HSE06 gives Cr2TiTe2Se2 in Cm (-1.5% uniaxial strain along [100]) a net magnetic moment μ of 1.14 Bohr magnetons per atom.
HSE06+D3(BJ) gives NbS2 in R-3m (+3% uniaxial strain along [1-100]) a N(E) within ~0.2 eV of EF of 0.468 states/eV per atom, an average Fermi velocity of 5.701 10⁵ m/s, a strain energy Es of 8.008 meV/atom and a longitudinal stress in uniaxial tension (+) or compression (−) of 4.341 GPa.
AM05 predicts that KScRu2O6 in P4/mmm, #123 (pressure: 6 GPa) has a N(E) within ~0.2 eV of EF of 0.568 states/eV per atom.
r²SCAN gives Hg3BiI3 in Pm, #6 (uniaxial [010] strain of -1.5%) a 589 nm reflectivity of 27.65 %, a real refractive index (589 nm) of 3.019, an Im(ñ) at 589 nm of 0.734, a real refractive index (193 nm) of 1.661 and an Im(ñ) at 193 nm of 1.518.
rVV10 predicts that C2N2O6S2 in C2/c, #15 has a frequency of the lowest Γ-point optical mode (negative values denote imaginary frequencies) of 48.84 cm^-1.
r²SCAN predicts that Mn3N2 (manganese(II) nitride) in I4/mmm, #139 (remark: not the ground state) has a N(E) within ~0.2 eV of EF of 0.562 states/eV per atom, a spin polarization near EF of 7.53 % and a maximum spin magnetic moment on a single atom of 3.129 Bohr magnetons. Measurements on Mn3N2 (I4/mmm) find an ordered moment of 3.4 μB (for Mn, 11 K, neutron powder diffraction).
AM05+SOC gives Mo2CrPdN in P4/mmm, #123 a net magnetic moment μ of 0.07 Bohr magnetons per atom.
PBEsol predicts that Sn2Cd2SeTe3 in Cmmm, #65 (in the unit cell of Sn2Ge2SeTe3) has a N(E) within ~0.2 eV of EF of 0.237 states/eV per atom.